DFT results

| Crystal | Symmetry | Case | experiment | Functional | Remark | Result |
|---|---|---|---|---|---|---|
| CoNiCu | P3m1, No. 156 | (11-20)-oriented surface, 3.7 Å thick layer | - | DFT (PBEsol) | - | surface energy 2.50 J m⁻² |
| ordered Al0.25Ga0.75P | P-43m, No. 215 | Hg(Ga) center, with 16.7% mercury | - | DFT (PBE) | - | lattice parameter a 5.554 Å; average bond length at the dopant site (4 nearest neighbors) 2.506 Å; lattice volume change on a per-atom basis 2.692 % |
| NaOH | - | P substituting for O in a sheet, 25% P | - | DFT (PBE) | doubtful | work function Φ 4.60 eV |
| W2Mo | Fmmm | (001) surface, 13.5 Å film | - | DFT (PBEsol) | doubtful: it includes the strain energy of another functional's geometry | surface energy 3.49 J m⁻² |
| VSe2 (vanadium diselenide) | P-3m1, No. 164 | 2D slab, 2 layers thick | VSe2 (P-3m1): work function = 5 eV (film, 1 layer, 300 K, synchrotron photoemission) | rev-vdW-DF2 | - | work function Φ 5.32 eV |
| Zr4MoC5 | R-3m, No. 166 | - | - | DFT-LDA | - | density of states within about 0.4 eV of the Fermi energy 0.260 states/eV per atom |
| CsSbF6 (cesium hexafluoroantimonate) | R-3, No. 148 | (11-20)-oriented surface, 8.2 Å thick layer | - | DFT (PBE) | - | average nearest-neighbour interatomic distance 2.069 Å; slab thickness d between the centres of the outermost atoms 6.931 Å; shortest interatomic distance 1.911 Å |
| WMo2 | Fmmm, No. 69 | (001)-oriented surface, 13.5 Å thick layer | - | EAM (force field) | - | surface energy 2.06 J m⁻² |
| Zr2Ge2PCl | P4mm, No. 99 | - | - | DFT (PBE) | - | lattice parameter a 3.694 Å; lattice parameter c 8.101 Å |
| ordered Hg0.375Zn0.625S | Pm, No. 6 | - | - | PBE+D3(BJ) | - | cell volume per atom 21.4 Å^3/atom |
| Mg2SiGeO6 | R3 | - | - | HSE06 hybrid DFT | - | calculated max. energy gap near E_F 6.733 eV; calculated occupied-unoccupied gap 6.733 eV |
| BN (boron nitride) | Fmm2, No. 42 | V(B)^× center, 24 atoms per supercell | - | DFT (PBE) | doubtful: the moment doesn't fit the electron count, so bands are partly filled on this k-mesh | net spin magnetic moment per cell 2.544 μB; largest on-site spin moment 0.311 μB |